Q: What does GW (G0W0 from PBEsol) give for Mg2AsI in R3m, #160 (-1.5% uniaxial deformation along [11-20])?
A: The calculated E_g is 1.54 eV.

Q: What does DFT (r2SCAN) give for brookite TiO2 in Pbca (+3.6% shear strain between [010] and [001])?
A: The calculated E_g is 2.73 eV.
When unstrained TiO2 (brookite, Pbca) is measured, the band gap is 3.2 eV (approximate).

Task: estimate the DFT-PBEsol result for Zn2MgO3 in I-4m2, #119 ((001) biaxial strain, ε = +2.4%).
Answer: calculated E_g 1.32 eV
In the lab, Zn2MgO3 (alloy, P63mc) shows a band gap of 3.99 eV (film, optical transmission).

Q: What does vdW-DF-C09 give for TaS2 in P63/mmc, #194 (lattice parameters set to TaSe2 values)?
A: The calculated E_g is 0.00 eV.

Task: estimate the PBE0 result for GeSc2Te4 in I-4m2.
Answer: calculated E_g 1.35 eV

Q: What does DFT-PBEsol give for SrCa2P2O8 in R-3m, #166 (+3.6% uniaxial deformation along [0001])?
A: The calculated E_g is 5.35 eV.

Q: What does GW (G0W0 from PBE) give for TiZrO4 in P-4m2, #115 (P = 3 GPa)?
A: The calculated E_g is 3.86 eV.
Experimentally, TiZrO4 (alloy, Pbcn) at ambient pressure has a band gap of 3.65 eV (diffuse reflectance at room temperature).

Task: estimate the DFT-PBEsol result for TiZr3O8 in Amm2, #38.
Answer: calculated E_g 2.73 eV

Q: What does HSE06@PBE give for In2GeSiO7 in Cm, #8 (+3% biaxial (001) strain at constant perpendicular cell length)?
A: The calculated E_g is 3.71 eV.

Task: estimate the DFT (LDA) result for Ga2Tl2SeTe3 in Fmm2, #42 ((100) biaxial strain, ε = +1%) (remark: doubtful: the gap is so narrow that the bands may be crossed or inverted).
Answer: calculated E_g 0.12 eV

Task: estimate the DFT (LDA) result for Ru2CaSrO6 in P4/mmm, #123 (P = 8 GPa).
Answer: calculated E_g 0.00 eV

Q: What does rVV10 give for MnSb2Se4 in C2/m, #12 ((001)-layered antiferromagnetic order)?
A: The calculated E_g is 0.17 eV.
Experimentally, MnSb2Se4 (C2/m) has a band gap of 0.31 eV (powder, infrared diffuse reflectance).